Simulation summary

Lu2S3(0001) (R-3c, #167), 12.0 Å thick film by LDA -> ionisation energy 7.3 eV
GeMgTe3 (Pm, #6) by PBE -> computed bandgap 0.2 eV
Mo2Nb3Ta(11-20) (P-3m1, #164), 9.1 Å thick film by SevenNet-0 (machine-learned potential) -> surface formation energy 2.5 J m-2
BiSb (R3m), (11-20) surface, 8.8 Å film by LDA -> ionisation energy 4.5 eV
Sb4Se3Te3 (C2/m), (010) surface, 4.1 Å film by PBEsol -> electron affinity (EA) 3.7 eV
MgO2Pb (P4/nmm, #129), neutral Mg_Pb defect, 32-atom simulation cell, with respect to the elemental phases by PBEsol -> defect formation enthalpy ΔHf -2.2 eV
ZnAlGaSe4 (I-4), Ge substituting for Ga, 1 in 5 by r²SCAN -> unit-cell parameter a 5.567 Å, cell length c 11.02 Å, mean dopant-site bond length (CN = 4) 2.542 Å, relative change in volume per atom 0.690 %
CdPbSSe(11-20) (R3m, #160), 8.3 Å thick film by PBE -> electron affinity (EA) 3.5 eV
CTaV(11-20) (P3m1, #156), 7.6 Å thick film by PBEsol (remark: doubtful: it includes the strain energy of another functional's geometry) -> surface formation energy 3.7 J m-2
GaO4P(100) (I-4, #82), 7.5 Å thick film by PET-OMat-S+D3(BJ) (machine-learned potential) -> surface formation energy 1.0 J m-2
Cd2HgF6 (Immm), (100) surface, 7.7 Å film by PBEsol -> computed bandgap 2.0 eV
AlGaP2 (P3m1, #156), neutral V_Ga defect, 36-atom simulation cell, with respect to the elemental phases by PBE -> defect formation enthalpy ΔHf 4.4 eV
PbSe (Cmcm), sheet, 3 layers by LDA -> electron affinity (EA) 3.8 eV [measured: PbSe (Fm-3m): electron affinity 4.2 eV]
GeNi2Si(010) (Pmc2_1, #26), 5.7 Å thick film by PBE -> workfunction 4.4 eV
Zr2TiN3 (P-3m1), (10-10) surface, 5.5 Å film by PET-MAD-S 1.6 (machine-learned potential) -> surface formation energy 2.6 J m-2
PRu2 (Fm-3m, #225) by MACE-MPA-0 (machine-learned potential) -> average volume per atom 14 Å³/atom [measured: PRu2 (Pnma): volume 13.09 Å³/atom (diffraction)]
face-centered cubic Rh by PBEsol -> average volume per atom 13 Å³/atom [measured: volume 13.75 Å³/atom (diffraction)]
BaCuP(11-20) (P6_3/mmc, #194), 4.2 Å thick film by PBE -> ionisation energy 2.8 eV
SnSi11 (R3), neutral Si vacancy (site 7 of 7), 24-atom cell, Si-rich by PBE (remark: doubtful: it includes the strain energy of another functional's geometry) -> defect formation enthalpy ΔHf 3.3 eV
Cd6SbSn (P4/mmm, #123) by PBE -> enthalpy of formation 0.1 eV/atom
FeB-type SiTi by r²SCAN -> enthalpy of formation -0.8 eV/atom [measured: formation enthalpy -39.2 kcal/mol (orthorhombic)]
6R-CaGe2(11-20), 6.0 Å thick film by SevenNet-0 (machine-learned potential) -> surface formation energy 0.5 J m-2
Ag3SbSe3 (R3c, #161) by PBE -> enthalpy of formation -0.1 eV/atom
O4TiZr (C2/m, #12), Sb_Ti defect, site fraction 1/6 by PBEsol (remark: doubtful) -> net μ_spin per cell 0.499 μ_B, largest local magnetic moment (spin contribution) 0.090 μ_B
AsGe2Mg2P3 (C2, #5) by PBE -> average distance from P to its 4 nearest neighbors 2.460 Å, average distance from As to its 4 nearest neighbors 2.542 Å
Br2MoO2 (Cc, #9), 2D sheet, 1-layer slab by HSE06@PBE -> ionisation energy 7.6 eV
L12 Pt3Y, neutral V_Y defect, 32-atom simulation cell, Pt-rich chemical potentials by PET-OMat-S (machine-learned potential) -> defect formation enthalpy ΔHf 1.4 eV
wurtzite ZnS (P63mc), (10-10) surface, 13.3 Å film by PBE -> electron affinity (EA) 3.8 eV [measured: ZnS (cubic, F-43m): electron affinity 3.9 eV (298 K)]
HfTiGe2Si2 (C2), (100) surface, 6.5 Å film by PBEsol -> surface formation energy 1.8 J m-2
ZrS2, sheet by PBE0@PBE -> electron affinity (EA) 4.5 eV
Sn2PtSe6 (P-3m1) by PBE+D3(BJ) -> unit-cell parameter a 3.820 Å, cell length c 16.72 Å
MoVS4 (P-6m2), Bi substituting for Mo, 1 in 4 by PBE+D3(BJ) -> density of electronic states g(E) within roughly 0.4 eV on either side of the Fermi level 0.483 states/eV per atom, spin polarization near EF -18.02 %, net μ_spin per cell 2.601 μ_B, largest local magnetic moment (spin contribution) 0.678 μ_B